Calculated properties

r²SCAN gives Bi2 Ga2 O7 Sr1 (space group R32) a lowest zone-centre optic mode frequency (negative when imaginary) of -55.72 cm-1, an orientationally averaged electronic relative permittivity εr,∞ of 3.586, a mean long-wavelength refractive index of 1.894 and a double refraction (ne − no) of -0.165.

GGA-PBEsol gives S3 Sn2 Sr1 (space group P-3m1) a bulk modulus B of 59 GPa.

r²SCAN gives Hg3 Mg1 Se3 Te1 (space group Cm) (remark: doubtful: the gap is so narrow that the bands may be inverted) a hole eff. mass (directional harmonic avg.) of 0.109 m₀.

r²SCAN predicts that Al2 As2 In1 P1 (space group Imm2) (P = 4 GPa) has a calculated band gap of 1.80 eV.

GGA-PBEsol predicts that Mg1 S3 Te2 Zn4 (space group Imm2) (+2% uniaxial deformation along [100], cell otherwise fixed) (remark: without LO-TO splitting) has an ω_max(Γ) of 342 cm-1.

HSE predicts that Cd1 Ru2 Y3 (space group P4/mmm) has a density of states within about 0.2 eV of the Fermi energy of 0.591 states/eV per atom.

LDA predicts that Cd1 Pb4 Se4 Te1 (space group I4/m) has a ΔHf of -0.45 eV per atom.

r²SCAN gives KInW2O8 (space group P-3m1) a ΔHf of -2.24 eV per atom.

r²SCAN gives Cl1 K2 Na1 O1 (space group P4/mbm) (remark: doubtful) a Debye temperature from elastic constants of 322.4 K.

MACE-MPA-0 (machine-learned potential) predicts that Pb2Sn2SeTe3 (space group R-3m) (remark: without LO-TO splitting) has an ω_max(Γ) of 143 cm-1.

r²SCAN predicts that B4 C1 O4 (space group I-4) (remark: without LO-TO splitting) has an ω_max(Γ) of 1172 cm-1.

LDA gives As1 Ca1 In1 O1 (space group P6_3mc) (remark: doubtful) an orientationally averaged electronic relative permittivity εr,∞ of 9.614 and a mean long-wavelength refractive index of 3.101.

Measurements on LiZnAs (F-43m) find a band gap of 1.51 eV (300 K, optical absorption edge). r²SCAN predicts that lithium zinc arsenide (LiZnAs) (space group P6_3/mmc) has a calculated band gap of 1.22 eV.

AM05 predicts that Cu1 Ta2 (space group I4/mmm) has a density of states within about 0.2 eV of the Fermi energy of 0.712 states/eV per atom and an avg. Fermi velocity vF of 4.964 10⁵ m/s.

HSE gives Na2 S2 Se2 Si1 Zn1 (space group C2) (remark: doubtful: it relaxed to a cell whose proportions differ from the given one's by over 8%) a calculated band gap of 3.83 eV.

HSE predicts that Co1 V1 (space group P2/m) has a density of states within about 0.4 eV of the Fermi energy of 0.309 states/eV per atom and a frequency of the highest optical mode at Γ in the computed cell of 317.8 cm-1.